When Tl<sub>4</sub>BiSb<sub>3</sub> (space group I4/mmm) is calculated with DFT (LDA), the density of states N(E) averaged over approximately E<sub>F</sub> ± 0.2 eV is 0.524 states/eV per atom.
We ran LAK on ZrTiTe4 (space group C2/m) and found that its density of states N(E) averaged over approximately E<sub>F</sub> ± 0.2 eV is 0.295 states/eV per atom.
When La<sub>2</sub>YHf (space group Pmmm) is calculated with DFT-PBEsol, the density of states N(E) averaged over approximately E<sub>F</sub> ± 0.2 eV is 1.208 states/eV per atom, the mean carrier speed at the Fermi energy is 3.294 10⁵ m/s, the Hill shear modulus is 25.86 GPa, the VRH Young's modulus is 64.80 GPa, the direction-averaged Drude plasma frequency is 4.250 eV and the ⟨ρλ⟩ (orientational average) is 11.75 10⁻¹⁶ Ω m².
In the lab, unstrained Mn3Si (Fm-3m) shows an ordered moment of 0.19 μB (single crystal, for Mn, single-crystal neutron diffraction). When Mn3Si (space group Fm-3m) (-1.2% uniaxial strain along [001]) is calculated with vdW-DF-cx, the density of states N(E) averaged over approximately E<sub>F</sub> ± 0.2 eV is 1.114 states/eV per atom, the mean carrier speed at the Fermi energy is 1.756 10⁵ m/s, the spin polarization around the Fermi energy is 58.25 % and the largest on-site spin moment is 2.063 μB.
We ran DFT-HSE06 on In<sub>4</sub>SSe (space group C2/m) ((001) in-plane biaxial strain of +1%) and found that its density of states N(E) averaged over approximately E<sub>F</sub> ± 0.2 eV is 0.254 states/eV per atom, its E(ε) − E(0) is 0.519 meV/atom and its mean in-plane stress (negative in compression) is 0.309 GPa.
We ran DFT-r2SCAN on NiInSn (space group I4/mmm) and found that its density of states N(E) averaged over approximately E<sub>F</sub> ± 0.2 eV is 0.357 states/eV per atom.
We ran optPBE-vdW on Ba<sub>6</sub>PtAg (space group Amm2) and found that its density of states N(E) averaged over approximately E<sub>F</sub> ± 0.2 eV is 1.117 states/eV per atom.
We ran LDA (VWN) on Nb7Au (space group P4/mmm) (at 4 GPa) and found that its density of states N(E) averaged over approximately E<sub>F</sub> ± 0.2 eV is 0.894 states/eV per atom.